Calculated properties

When MgCd2S3 [I-4m2] is calculated with PBEsol, the softest optical mode frequency at q = 0 (negative if unstable) is 49.11 cm^-1, the direction-averaged lattice contribution to the thermal conductivity at 300 K is 9.002 W/m-K, the in-plane (⊥ c) lattice thermal conductivity at 300 K is 10.04 W/m-K and the average κ$_L$ at 300 K (isotopically pure) is 9.255 W/m-K. We ran PBEsol on cubic ordered Cs$_{0.25}$K$_{0.75}$Br [No. 221] and found that its density is 3.037 g/cc, its mean distance to the closest neighbouring atom is 3.390 Å, its unit-cell parameter a is 6.779 Å, its average bond length from K to its 6 closest atoms is 3.390 Å and its average bond length from Cs to its 6 closest atoms is 3.390 Å. When Hf3ZrN4 [Pm-3m] is calculated with PBEsol, the speed of sound (longitudinal, polycrystalline) is 6.413 km s⁻¹, the S-wave velocity of the polycrystalline material is 3.671 km s⁻¹ and the Debye temperature from elastic constants is 538.4 K. We ran PBEsol on delafossite ScCuO$_2$ [No. 166] (at 7.5 GPa) and found that its softest optical mode frequency at q = 0 (negative if unstable) is 125.4 cm^-1. In experiments on WC (P-6m2), the bulk modulus is 411.8 GPa (powder, synchrotron XRD in a diamond anvil cell to 50 GPa). We ran PBEsol on hexagonal WC [No. 187] and found that its bulk elastic modulus is 410 GPa. We ran PBEsol on GaAlN2 [P4/mmm] (-2.4% biaxial strain in the (001) plane) and found that its elastic stiffness constant C$_{33}$ is 356.8 GPa, its elastic stiffness constant C$_{44}$ is 251.1 GPa, its total energy per atom referenced to zero strain is 15.30 meV/atom, its avg. in-plane stress (+ = tension) is -12.09 GPa, its ν$_H$ is 0.205 and its speed of sound (longitudinal, polycrystalline) is 9.532 km s⁻¹. As measured, Ti (P63/mmc) has a C13 of 66 GPa (experimental value quoted from Landolt-Börnstein), a C33 of 180.7 GPa (single crystal) and a C44 of 46.5 GPa (single crystal). We ran PBEsol on α-Ti and found that its elastic stiffness constant C$_{13}$ is 82.07 GPa, its elastic stiffness constant C$_{33}$ is 197.6 GPa and its elastic stiffness constant C$_{44}$ is 41.54 GPa. Experimentally, CaZn2P2 (P-3m1) has a volume of 19.31 Å³/atom (diffraction). We ran PET-MAD-S 1.6+D3(BJ) (machine-learned potential) on trigonal CaZn$_2$P$_2$ [No. 164] and found that its cell volume per atom is 19 Å³/atom. When 1T-SnSSe is calculated with LDA, the cell volume per atom is 23 Å³/atom. As measured, Rh (Fm-3m) has a bulk modulus of 282 GPa (fcc). When Rh [Fm-3m] is calculated with PBEsol, the bulk elastic modulus is 296 GPa. When trigonal Hf$_2$N$_2$S [No. 164] is calculated with PBEsol (remark: doubtful), the direction-averaged lattice contribution to the thermal conductivity at 300 K is 13.06 W/m-K, the in-plane (⊥ c) lattice thermal conductivity at 300 K is 15.44 W/m-K and the average κ$_L$ at 300 K (isotopically pure) is 13.23 W/m-K. We ran r2SCAN on CdSnS2 [P-4m2] (on the lattice of CdZnS2) (remark: doubtful) and found that its density of states within about 0.2 eV of the Fermi energy is 0.155 states/eV per atom.